Simulation summary

MS0 gives D022 titanium trialuminide an E_f of -0.40 eV atom⁻¹. Measurements on TiAl3 (I4/mmm) find a formation enthalpy of -148 kJ/mol (at 298 K, by direct reaction calorimetry).
AM05 predicts that Ba2OTe in P4/nmm (remark: doubtful: it includes the strain energy of another functional's geometry) has an E_f of -2.15 eV atom⁻¹.
HSE06 hybrid DFT predicts that Zr2Al in Cmcm has an E_f of -0.32 eV atom⁻¹.
SevenNet-l3i5 (machine-learned potential) gives 3R-silver indium oxide an E_f of -1.06 eV atom⁻¹.
RPA@r2SCAN predicts that WZnN2 in P6_3mc, #186 has an E_f of -0.35 eV atom⁻¹.
PET-OMAD-S (machine-learned potential) gives GaIrSi in P2/m, #10 (1 + 1 superlattice) an E_f of -0.47 eV atom⁻¹.
PET-OMat-S (machine-learned potential) gives Ni3CoSe2S2 in Cmm2, #35 (1 + 1 superlattice) an E_f of -0.31 eV atom⁻¹.
r2SCAN+rVV10 gives PbSnBa2O6 in P4/mmm, #123 (2 + 2 superlattice) an E_f of -2.26 eV atom⁻¹.
HSE06 hybrid DFT predicts that Pt3Pd3Ti2 in R-3m, #166 (1 + 1 superlattice) (remark: doubtful: it includes the strain energy of another functional's geometry) has an E_f of -0.91 eV atom⁻¹.
HSE06 hybrid DFT gives anti-CdI2-type dititanium oxide (remark: doubtful: it includes the strain energy of another functional's geometry) an E_f of -1.92 eV atom⁻¹.
r2SCAN meta-GGA predicts that LaScW2Fe2 in Pmna (2 + 2 superlattice) (remark: doubtful: it relaxed to a cell whose proportions differ from the given one's by over 8%) has an E_f of 0.30 eV atom⁻¹.
r2SCAN meta-GGA gives Co3V in Pm-3m, #221 an E_f of -0.02 eV atom⁻¹.
MACE-MPA-0 (machine-learned potential) gives SnZnHf4 in P4/nmm, #129 (2 + 2 superlattice) an E_f of -0.19 eV atom⁻¹.
HSE06 hybrid DFT gives ordered Pd3Al0.5In0.5 in R-3m, #166 (2 + 2 superlattice) an E_f of -0.67 eV atom⁻¹.
HSE06 hybrid DFT gives RuCoCaSiGe in P4mm, #99 (1 + 1 superlattice) (remark: doubtful: it includes the strain energy of another functional's geometry) an E_f of -0.49 eV atom⁻¹.
r2SCAN meta-GGA gives MoWCoNi in P4/nmm (1 + 1 superlattice) (remark: doubtful) an E_f of 0.09 eV atom⁻¹.